First-principles data

At the HSE06 hybrid DFT level, AgMg₂InSe₄ (silver magnesium indium selenide) (I-42m) shows a computed lowest direct bandgap of 2.21 eV.
At the r2SCAN meta-GGA level, SrCdF4 (I41/a) shows a volume per atom of 15 A^3/atom.
According to r2SCAN meta-GGA, Nb2Te (C2/m) has a ratio of the second-largest to the largest principal plasma energy of 0.95, a solar absorption efficiency of a flat surface of 44 %, a light transmittance τ_v of a layer of thickness 10 nm under daylight illumination of 20 %, a negative of the ratio of the real to the imaginary part of the permittivity at 633 nm of 0.00, an optical reflectance for 633 nm light of 55 % and a difference in %R between polarizations (λ = 633 nm) of 6 points.
At the r2SCAN meta-GGA level, YSc₂ intermetallic (R-3m) shows a volume per atom of 28 A^3/atom.
At the r2SCAN meta-GGA level, AgCO3 (C2/c) shows a density of 4.78 g/cm3, a formation energy with respect to competing phases of 7 meV per atom and an E_coh of 4.72 eV atom⁻¹.
According to Meep, on r²SCAN, YRhGa intermetallic (Pnma) has a dense L/S contrast of the mask of 95.3 % and a mask's best-focus shift between two pitches of 7.7 nm.
At the r2SCAN meta-GGA level, YAG garnet shows an a-axis lattice thermal conductivity at 300 K (r2SCAN, phonon BTE) of 9.63 W m⁻¹ K⁻¹, a κ_L along b at 300 K (r2SCAN, phonon BTE) of 9.63 W m⁻¹ K⁻¹, a lattice thermal conductivity κ_L in the c direction at 300 K from the phonon BTE with the r2SCAN functional of 9.63 W m⁻¹ K⁻¹, a Λ_50 at 300 K (phonon BTE, r2SCAN) of 177.6 nm, an average lattice thermal conductivity κ_L at 300 K without isotope scattering (Boltzmann transport equation, r2SCAN) of 9.69 W m⁻¹ K⁻¹ and a four-phonon scattering rate of heat-carrying phonons normalized to their total rate at 300 K (Boltzmann equation, r2SCAN functional) of 1.9 %. In the lab, Y3Al5O12 (Ia-3d) shows a thermal conductivity of 12.9 W/(m K) (300 K) and a thermal conductivity of 11.2 W/(m K) (single crystal, 299 K, laser flash).
At the HSE06+D3 level, germanium disulfide (P4₂/nmc) shows an E_f of -0.4 eV atom⁻¹. In the lab, GeS2 (P21/c) shows a formation enthalpy of -125 kJ/mol (at 298 K, by fluorine bomb calorimetry).
According to HSE06+D3, antimony oxysulfide (P-1) has a magnetic moment per atom of 0.0 μ_B/atom.
At the HSE06 hybrid DFT level, BiCo2O6 (P-31m) shows a computed lowest direct bandgap of 0.80 eV, a density of 7.77 g/cm3 and a formation energy with respect to competing phases of 213 meV per atom.
According to r2SCAN meta-GGA, Ruddlesden–Popper Sr₃Ti₂O₇ has a phonon thermal conductivity κ_ph in the direction where it is highest, from the Boltzmann equation with r2SCAN at 300 K of 5.68 W m⁻¹ K⁻¹.
According to r²SCAN+rVV10, Ca₆Bi₃O (calcium bismuth oxide) (Cmc2₁) has a hyperbolic bandwidth of 0.00 eV, a C* (CIE L*C*h) of 7, a lightness index L* of 65, a CIELAB red–green component of 0.00, a b* value of -7 and a lowest of the three principal plasma energies of 1.15 eV.